{"formula": "rhombohedral YbCo3", "sg": "R-3m", "xc": "r²SCAN", "volume [Å³ per atom]": 14.3}
{"formula": "hexagonal SrNiAl9", "sg": "P6_3/mmc", "xc": "r²SCAN", "width of hyperbolic range [eV]": 0.00, "mean interband ε2 from 800 to 2500 nm": 61}
{"formula": "Lu2OsPd", "sg": "P4/mmm", "xc": "r²SCAN", "mean Bader basin volume (Lu) [Å³]": 13.8, "mean Bader basin volume (Os) [Å³]": 25.1, "mean Bader basin volume (Pd) [Å³]": 23.5}
{"formula": "monoclinic Ni3Ir2Pt2", "sg": "C2/m", "xc": "r²SCAN", "formation energy [eV per atom]": 0.00}
{"formula": "tetragonal CaLa3Pd12", "sg": "P4/mmm", "xc": "r²SCAN", "mean Bader basin volume (Ca) [Å³]": 11.6, "mean Bader basin volume (La) [Å³]": 18.0, "mean Bader basin volume (Pd) [Å³]": 18.8}
{"formula": "triclinic Cs4In2S5", "sg": "P-1", "xc": "HSE06", "calculated least direct gap [eV]": 3.28, "calculated band gap with spin-orbit coupling [eV]": 3.28}
{"formula": "trigonal Ba9Sr4Ca2", "sg": "P-3m1", "xc": "r²SCAN", "mean Bader basin volume (Ba) [Å³]": 57.0, "mean Bader basin volume (Sr) [Å³]": 60.6, "mean Bader basin volume (Ca) [Å³]": 78.4}
{"formula": "Ca3SiO", "sg": "Pm-3m", "xc": "HSE06", "calculated band gap [eV]": 0.46, "experimental value": "Ca3SiO (Pnma): band gap 0.87 eV (powder, diffuse reflectance)"}